Calculated properties

Formula	Space group	System	Theory	Result	experiment
Ta8RuAlC6	P-6m2	Sc substituting for Ta (site 2 of 4), 12.5% Sc	r²SCAN	lattice constant a 3.130 Å; lattice constant c 24.23 Å; mean distance from the doped site to its 3 nearest neighbours 2.228 Å; change in volume per atom 1.948 %	-
potassium titanium sulfide K2TiS3	No. 15	-	r²SCAN	lattice constant a 11.72 Å; lattice constant b 8.337 Å; lattice constant c 6.537 Å	-
orthorhombic CdP2	-	W on the Cd site, 1-in-8 replacement	r²SCAN	lattice constant a 9.846 Å; lattice constant b 5.385 Å; lattice constant c 5.159 Å; mean distance from the doped site to its 4 nearest neighbours 2.367 Å; change in volume per atom -2.557 %	-
zirconium cobalt silicide Zr3CoSi3	No. 12	Ta on the Zr site (7-fold site), 1-in-18 replacement	r²SCAN	lattice constant a 9.923 Å; lattice constant b 3.829 Å; lattice constant c 12.79 Å; mean distance from the doped site to its 7 nearest neighbours 2.771 Å; change in volume per atom -0.872 %	-
Ta5Cu4Ge4	P-1	-	r²SCAN	lattice constant a 3.666 Å; lattice constant b 7.475 Å; lattice constant c 7.476 Å	-
strontium lead titanium oxide SrPbTi2O6	No. 12	-	HSE06	lattice constant a 17.39 Å; lattice constant b 3.767 Å; lattice constant c 12.31 Å	-
Ga4As3Bi	No. 38	Ge on the As site (site 1 of 2), 4.17% Ge doping	r²SCAN	lattice constant a 4.080 Å; lattice constant b 8.290 Å; lattice constant c 11.79 Å; mean distance from the doped site to its 4 nearest neighbours 2.442 Å; change in volume per atom -0.034 %	-
La-Ru-Ni compound La2Ru3Ni	No. 166	-	r²SCAN	lattice constant a 5.302 Å; lattice constant c 13.45 Å	-
indium gallium antimonide In4Ga3Sb7	No. 119	Al on the Ga site (site 2 of 2), 1-in-6 replacement	r²SCAN	lattice constant a 4.505 Å; lattice constant c 44.79 Å; mean distance from the doped site to its 4 nearest neighbours 2.706 Å; change in volume per atom 0.134 %	-
calcium copper antimonide CaCuSb	No. 194	-	GGA-PBEsol	lattice constant a 4.409 Å; lattice constant c 8.052 Å	a = 4.44, c = 8.14 Å (single crystal, single-crystal X-ray photographs)
lisiguangite (BiPtCuS3)	-	Cd on the Cu site, 25% Cd doping	r²SCAN	lattice constant a 4.946 Å; lattice constant b 7.866 Å; lattice constant c 12.85 Å; mean distance from the doped site to its 4 nearest neighbours 2.513 Å; change in volume per atom 2.972 %	-
Th3P4-type Np3As4	-	Ti on the Np site, 16.7% Ti doping	GGA-PBEsol	lattice constant a 8.251 Å; mean distance from the doped site to its 8 nearest neighbours 2.760 Å; change in volume per atom -3.646 %	-
magnesium titanium carbide MgTi2C	No. 160	N on the C site, 1-in-7 replacement	r²SCAN	lattice constant a 3.086 Å; lattice constant c 22.32 Å; mean distance from the doped site to its 6 nearest neighbours 2.084 Å; change in volume per atom -0.850 %	-
scandium platinum telluride Sc6PtTe2	No. 157	-	r²SCAN	lattice constant a 7.792 Å; lattice constant c 3.803 Å	-
Ir-In compound IrIn3	No. 62	-	GGA-PBEsol	lattice constant a 7.452 Å; lattice constant b 8.308 Å; lattice constant c 5.304 Å; density 10.86 g/cm³; mean distance to the nearest neighbour 2.743 Å; shortest distance between two atoms 2.741 Å	a = 7.456, b = 8.314, c = 5.313 Å (single crystal, 295 K, single-crystal X-ray diffraction, on the paper's own axes)
francium thallium aluminum fluoride Fr2TlAlF6	No. 225	-	r²SCAN	lattice constant a 9.135 Å	-